DFT results

We ran r2SCAN meta-GGA on ordered W0.75Mo0.25 (Fm-3m, cubic) and found that its density is 16.97 g/cm³, its energy above competing phases is 2 meV/atom, its cohesive energy is 7.39 eV/atom and its states at Fermi level is 0.45 per eV per atom.
When Mn6Ge (C2/m, monoclinic) is calculated with r2SCAN meta-GGA, the density is 6.75 g/cm³, the energy above competing phases is 34 meV/atom, the cohesive energy is 3.38 eV/atom and the states at Fermi level is 0.67 per eV per atom.
When Bi2Pd(201) (Pnnm, orthorhombic) is calculated with r2SCAN meta-GGA, the surface energy is 0.64 J/m2.
We ran r2SCAN meta-GGA on Cu2Sb-type Mn2Sb and found that its Young's modulus is 50 GPa.
When CdPb3S4 (C2/m, monoclinic) is calculated with r²SCAN+rVV10, the binding energy of a hydrogen-like donor is 0.7 meV, the orbital radius of a hydrogen-like donor is 114.8 Å and the static permittivity that screens a point charge is 83.0.
When Hf2Al2Sr3SiO12 (I41/acd, tetragonal) is calculated with HSE06 hybrid DFT, the volume is 12.9 Å³/atom.
When Ta2ZrMgO8 (C2/c, monoclinic) is calculated with r2SCAN meta-GGA, the static permittivity is 20.5. In experiments on Ta2ZrMgO8 (alloy, P2/c), the static permittivity is 22.76 (microwave dielectric measurement).
We ran r2SCAN meta-GGA on AlLaCaO4(110) (I4mm, tetragonal) and found that its ionization energy is 5.72 eV.